Simulation summary

Ni2PdSn2 intermetallic in No. 156, +1.5% (0001) biaxial strain, out-of-plane dimension fixed / r²SCAN / electronic DOS in a window of about ±0.2 eV centered on the Fermi energy 0.445 states/eV per atom / ΔE vs. the undeformed cell 7.392 meV per atom / half-trace of the in-plane stress tensor (compression negative) 4.813 GPa
barium calcium tin oxide Ba3CaSn2O8 in No. 164 / PBEsol (remark: doubtful: two programs disagree under PBEsol; without LO-TO splitting) / maximum zone-center phonon frequency (no LO-TO splitting) 744 cm^-1
vanadium tantalum tungsten carbide V2Ta3W2C7 in No. 160 / r²SCAN / average volume per atom 10.4 Å³/atom
MnPd5Si in P4/mmm / MS1 / calculated band gap Eg 0.00 eV
calcium lanthanum rhodium silicide CaLa3Rh2Si2 in No. 1 / r2SCAN+rVV10 (remark: doubtful: it includes the strain energy of another functional's geometry) / formation energy from the elements -0.76 eV per atom
platinum indium germanide Pt5InGe in No. 123, +0.75% isotropic strain within the (001) plane / MACE-MPA-0 (machine-learned potential) / ΔE vs. the undeformed cell 1.260 meV per atom / half-trace of the in-plane stress tensor (compression negative) 1.587 GPa
FeCo3Pt4Ni6 in Pm / SevenNet-l3i5 (machine-learned potential) / formation energy from the elements 0.07 eV per atom
LaYSn2Sb2O12 in No. 157 / r²SCAN / CBM effective mass 0.53 m0
Mo4GaTe4Se4 in No. 216 / TM (remark: doubtful: the smearing may have much effect on the result) / spin polarization around the Fermi energy -11.93 % / maximum spin magnetic moment on a single atom 0.191 μ_B
CIN in No. 160 / LDA (remark: doubtful) / CBM effective mass 0.64 m0
Cu2GeSSe2 in No. 36 / r²SCAN / average volume per atom 20.4 Å³/atom
MoN in F-43m / MS2 / average volume per atom 12.4 Å³/atom [measured: MoN (P63mc): volume = 10.01 Å³/atom (diffraction)]
niobium molybdenum telluride NbMoTe4 in No. 38 / LDA / electronic DOS in a window of about ±0.2 eV centered on the Fermi energy 0.603 states/eV per atom
Mo4Pd4AgAu3 intermetallic in No. 5 / PBEsol / mean Mo-site bond distance (CN = 12) 2.784 angstrom
thallium mercury tin sulfide Tl2HgSnS4 in No. 5 / HSE06 / formation energy from the elements -0.37 eV per atom
Mo3NbCN2 in No. 44 / r²SCAN / theoretical density 8.789 g/cc / average nearest-neighbor distance ⟨dNN⟩ 2.142 angstrom / lattice constant a 4.279 angstrom / b 4.307 angstrom / c-axis length 8.629 angstrom / Mo-site bond distance averaged over the first neighbor shell 2.171 angstrom